{"compound": "MgMoSe₄", "space_group": "P2/c", "method": "r2SCAN+rVV10", "DOS near E_F (about ±0.4 eV) [states/eV per atom]": 0.362}
{"compound": "Cu2ZnGeTe4", "space_group": "I-42m", "method": "N12", "computed E_g [eV]": 0.00}
{"compound": "Ba₂In₅Al₃", "space_group": "P-4m2", "method": "PET-MAD-S 1.6 (machine-learned potential)", "average volume per atom [A^3/atom]": 27.5}
{"compound": "LuCoGaO4", "space_group": "Cm", "method": "PBEsol+DMFT", "max. long-lived d moment (PM state) [μB]": 2.865, "largest instantaneous d-electron local moment [μB]": 2.890}
{"compound": "Li2UO4", "space_group": "Cmmm", "method": "MACE-MPA-0 (machine-learned potential)", "remark": "doubtful: it relaxed to a cell whose proportions differ from the given one's by over 8%", "Voigt–Reuss–Hill shear modulus [GPa]": 17.82, "Young's modulus E in the Hill approximation [GPa]": 47.28, "ν_VRH": 0.326, "longitudinal wave velocity of the polycrystalline aggregate [km/s]": 3.515, "transverse sound velocity v_t of the polycrystalline aggregate [km/s]": 1.785, "Debye temperature from elastic constants [K]": 250.8}
{"compound": "NbMo", "space_group": "Pm-3m", "method": "M11-L", "DOS near E_F (about ±0.2 eV) [states/eV per atom]": 0.750, "average Fermi velocity [10⁵ m/s]": 6.484}
{"compound": "D03 Fe3Ga", "space_group": "Fm-3m", "method": "DFT (PBEsol)", "elastic tensor component C12 [GPa]": 188.9, "elastic tensor component C44 [GPa]": 151.7, "largest atomic spin magnetic moment [μB]": 2.365, "ν_VRH": 0.343, "experiment": "ordered moment 1.7 μB (for Fe)"}
{"compound": "Mg₄Zn₃O₇", "space_group": "R-3m", "system": "R-3m ordered phase, 14% dissimilar pairs", "method": "MACE-MPA-0+D3(BJ) (machine-learned potential)", "average volume per atom [A^3/atom]": 9.6}